DFT results

Experimentally, Fe0.333Co0.333Ni0.333 (alloy, Fm-3m) has a saturation moment per atom of 1.702 μB (5 K, SQUID magnetometry). PBEsol predicts that trigonal FeCoNi (space group P3m1) has a magnetic moment per atom of 1.60 μB/atom.

PBE predicts that rhombohedral InGaCdO₄ (space group R3m) has a theoretical band gap E_g of 0.59 eV.

PBEsol gives a sheet of GeBi2Te4 (-1% biaxial strain in its plane) a minimum optical phonon frequency ω_min at the Γ point (imaginary modes negative) of 31.92 cm⁻¹.

PBEsol predicts that tetragonal GeZn₂PSb (space group P4mm) (external pressure of 3 GPa) has a theoretical band gap E_g of 0.00 eV.

PBEsol predicts that tetragonal Zr₂FeBiTe₂ (space group P4̄m2) (+3% equibiaxial strain in (001)) has an a of 4.057 Å, a lattice constant c of 8.354 Å, a crystallographic density D_x of 8.485 g/cm³, a mean nearest-neighbour distance of 2.952 Å, a minimum distance from Te to its nearest neighbors of 3.011 Å and a longest Te bond length in the first coordination shell of 3.081 Å.

PBEsol predicts that rhombohedral Hf₅Al₂C₃ (space group R3̄m) has a formation energy per atom of -0.80 eV/atom.

mBJ gives monoclinic Al₄GaP₄Sb (space group Cm) (-4.5% equibiaxial strain in (001)) a theoretical band gap E_g of 0.61 eV.

PBEsol gives hexagonal AcN (space group P6₃mc) (+1.5% equibiaxial strain in (0001)) a mean atomic volume of 24.3 Å^3/atom.

PBE gives D022 ZrAl₃ a mean atomic volume of 17.7 Å^3/atom.

PBEsol gives MoWO6 (space group P4mm) a minimum optical phonon frequency ω_min at the Γ point (imaginary modes negative) of -410.2 cm⁻¹.

PBEsol predicts that a two-dimensional crystal of HfMoS₄ has an E_vac − E_F of 6.18 eV.

revTPSS gives orthorhombic KLaTi₂O₆ (space group Amm2) (remark: doubtful) an orientationally averaged effective hole mass (harmonic average) of 1.242 m0.